First-principles data

PET-OMat-S (machine-learned potential) predicts that rhombohedral SrAl2P2 in #166 has a lowest zone-centre optic mode frequency (negative when imaginary) of 117.2 cm^-1.
SCAN gives trigonal MgCd3S3Se in #156 (external pressure of 2 GPa) a computed lowest direct bandgap of 1.514 eV.
HSE06 predicts that rhombohedral Cs4BeSb2 in #166 (using the Cs4BeAs2 cell parameters) has a computed lowest direct bandgap of 2.212 eV.
M06-HF predicts that tetragonal CdAs2 in #98 (-0.8% strain applied along the [110] axis) has a computed lowest direct bandgap of 5.356 eV.
SOGGA gives tetragonal BaRu2AsP in #107 a density of states N(E) averaged over approximately E_F ± 0.2 eV of 0.335 states/eV per atom.
LDA predicts that orthorhombic V3GaN in #63 (remark: doubtful: it includes the strain energy of another functional's geometry) has a ΔE_f of -0.87 eV atom⁻¹.
r2SCAN+SOC predicts that IrPt3Rh4 in R-3m (at 4.5 GPa) has a density of states N(E) averaged over approximately E_F ± 0.2 eV of 1.399 states/eV per atom.
r²SCAN predicts that trigonal TiZnB in #164 has an atomic volume of 12.4 Å³/atom.
r²SCAN predicts that SrCaMgSe3 in C2/c has a ρ of 4.156 g/cc, an average nearest-neighbor distance ⟨d_NN⟩ of 2.855 angstrom, a cell length a of 7.287 angstrom, a unit cell dimension b of 12.51 angstrom, a c lattice constant of 7.279 angstrom and a lattice parameter β (conventional cell) of 110.4 °.
GGA-PBEsol predicts that Mg4Zn4S5Se3 in R3m has a computed lowest direct bandgap of 1.757 eV.
r2SCAN+rVV10 gives monoclinic AuAlS2 in #13 a ΔE_f of -0.86 eV atom⁻¹.
HSE06 gives hexagonal LaCuAs in #187 a density of states N(E) averaged over approximately E_F ± 0.2 eV of 0.618 states/eV per atom and a mean Fermi velocity ⟨v_F⟩ of 3.741 10⁵ m/s.
HSE06 gives tetragonal Zr4RhGe in #97 a B_0 of 132 GPa.
HSE06 predicts that cubic LaFeF6 in #225 (remark: without LO-TO splitting) has a maximum zone-center phonon frequency (no LO-TO splitting) of 610 cm^-1.
r2SCAN+D3(BJ) gives HfMo2O8 in P-3m1 an atomic volume of 15.8 Å³/atom.
GGA-PBEsol gives rhombohedral Mg3Zn2S3Se2 in #160 an atomic volume of 22.5 Å³/atom.
HSE06+D3 gives rhombohedral Cu2GeCl6 in #148 a computed lowest direct bandgap of 2.096 eV.
HISS gives tetragonal Sr2CaSbBr2Cl in #123 an atomic volume of 35.5 Å³/atom.
r2SCAN+rVV10 gives rhombohedral SnGeSb2Se5 in #160 a stiffness matrix element C33 of 33.71 GPa, a stiffness matrix element C44 of 13.90 GPa and a ν_VRH of 0.303.
r²SCAN gives rhombohedral Al7As2Sb5 in #160 (-2% strain applied along the [11-20] axis) (remark: without LO-TO splitting) a maximum zone-center phonon frequency (no LO-TO splitting) of 369 cm^-1.
GGA-PBEsol gives tetragonal K2SrSnTe4 in #121 a lowest zone-centre optic mode frequency (negative when imaginary) of 48.39 cm^-1.
GGA-PBEsol gives rhombohedral Cd5MgSSe5 in #146 an atomic volume of 27.2 Å³/atom.
r2SCAN+D3(BJ) gives monoclinic SrLa2O4 in #12 a hole effective mass (harmonic mean over directions) of 2.456 m_e.
rVV10 gives trigonal HfSSe in #156 (+2% equibiaxial strain in (0001)) a lowest zone-centre optic mode frequency (negative when imaginary) of 14.64 cm^-1.
PET-OMAD-S (machine-learned potential) predicts that rhombohedral In2Ga3As2Sb3 in #160 (+0.5% equibiaxial strain in (10-10)) has a lowest zone-centre optic mode frequency (negative when imaginary) of 27.99 cm^-1.
r²SCAN gives CaCd2ZnTe4 in R3m a hole effective mass (harmonic mean over directions) of 0.439 m_e.
GGA-PBEsol gives orthorhombic Ta2Ru2CN3 in #25 a computed band gap of 0.00 eV.
PET-OMat-S+D3(BJ) (machine-learned potential) predicts that ScInAl2N4 in R-3m has a ΔE_f of -1.11 eV atom⁻¹.
MEAM (force field) predicts that L12 TiPd3 in #221 (-1.5% strain applied along the [111] axis) (remark: without LO-TO splitting) has a maximum zone-center phonon frequency (no LO-TO splitting) of 271 cm^-1.
LDA gives pyrite-type SiN2 a computed lowest direct bandgap of 5.788 eV.
GGA-PBEsol predicts that moganite (SiO2) (+3% equibiaxial strain in (100)) has an atomic volume of 13.8 Å³/atom. Experimentally, unstrained SiO2 (C2/c) has a volume of 12.67 Å³/atom (298 K, diffraction).
r2SCAN+SOC predicts that Nb2HfC3 in Immm has a ΔE_f of -0.85 eV atom⁻¹.